Simulation summary

SCAN predicts that SnSiO4 (space group P21) (remark: doubtful: it includes the strain energy of another functional's geometry) has a formation energy of -2.24 eV/atom.
HSE06 predicts that ordered LiBr₀.₇₅Cl₀.₂₅ (space group #221) has a calculated band gap of 6.44 eV.
PBE predicts that an isolated sheet of boron antimonide (remark: without LO-TO splitting) has a highest zone-center phonon frequency of 707 cm-1.
revPBE gives rock-salt titanium nitride (space group #225) (uniaxial [001] strain of +3%, laterally clamped) a density of states within about 0.2 eV of the Fermi level of 0.424 states/eV per atom and a mean Fermi velocity of 6.998 10⁵ m/s.
SCAN predicts that Cd2SeS (space group P-4m2) has a calculated smallest direct gap of 1.158 eV.
PBE predicts that ordered In₀.₅Al₀.₅Sb (space group #160) (under 1 GPa) has a calculated band gap of 0.32 eV.
MACE-MPA-0+D3(BJ) (machine-learned potential) predicts that Cd₂HgS₃ (space group #44) (-2.25% (001) biaxial strain) has a lowest optical phonon at the zone centre (negative if imaginary) of 26.73 cm⁻¹.
rev-vdW-DF2 gives PbCaSn₂O₆ (space group #123) a mean electron effective mass of 0.22 m_e.
PBEsol predicts that MnFeRuNi₅ (space group #25) has a volume of 11.0 Å³/atom.
Stillinger-Weber (force field) predicts that Hg₅SSe₂Te₂ (space group #44) has a lowest optical phonon at the zone centre (negative if imaginary) of 32.23 cm⁻¹.
PBEsol predicts that rock-salt yttrium bismuthide (space group #225) has a volume of 30.3 Å³/atom.
PET-OMAD-S (machine-learned potential) gives CdHg₃STe₃ (space group #25) (uniaxial [100] strain of +2.25%, laterally clamped) (remark: without LO-TO splitting) a highest zone-center phonon frequency of 226 cm-1.
MACE-MPA-0 (machine-learned potential) predicts that LuGa₃O₆ (space group #8) (remark: without LO-TO splitting) has a highest zone-center phonon frequency of 745 cm-1.
r²SCAN+D3(BJ) predicts that zinc-blende copper(I) chloride (space group #216) has a mean electron effective mass of 0.27 m_e. Measurements on it find an electron mass of 0.5 m_e (quoted handbook value).
PBEsol predicts that Ge5Si11 (space group Pm) (-1% biaxial strain in the (001) plane) has an energy relative to the unstrained cell of 2.673 meV/atom and a mean in-plane stress, positive in tension of -2.076 GPa.
PBE gives TiSiC₂ (space group #160) (uniaxial strain ε = -1% along [0001]) a calculated smallest direct gap of 1.416 eV.
PBE+D4 gives rock-salt lithium chloride (space group #225) (+3% (110) biaxial strain) a mean electron effective mass of 0.46 m_e.
vdW-DF-cx gives K3MoF6 (space group Fm-3m) (at 15 GPa) a largest spin moment on one atom of 2.401 μB.
r2SCAN predicts that t-zirconia (under 7.5 GPa) has a volume of 10.9 Å³/atom. In experiments on ZrO2 (P42/nmc) at ambient pressure, the volume is 11.16 Å³/atom (diffraction).
SevenNet-0 (machine-learned potential) gives ScCu₂InO₄ (space group #10) (-0.5% (001) biaxial strain) a volume of 13.6 Å³/atom.
r2SCAN predicts that cobalt monosilicide (space group #194) (remark: doubtful: it includes the strain energy of another functional's geometry) has an energy relative to the P213 structure of 702.4 meV/atom.
PET-OMat-S (machine-learned potential) predicts that CuPt-ordered Ga₀.₅Al₀.₅As has a lowest optical phonon at the zone centre (negative if imaginary) of 64.44 cm⁻¹.
SevenNet-l3i5 (machine-learned potential) predicts that PtCo2Al6 (space group P4/mmm) (at 8 GPa) has a volume of 14.9 Å³/atom.
PBE predicts that In₂AlSbAs₂ (space group #119) (remark: doubtful) has a shear modulus (Hill average) of 24.31 GPa, a Young's modulus (Hill average) of 62.56 GPa, an elastic constant C11 of 84.39 GPa, an elastic constant C12 of 26.99 GPa, an elastic constant C13 of 36.96 GPa and an elastic constant C33 of 69.46 GPa.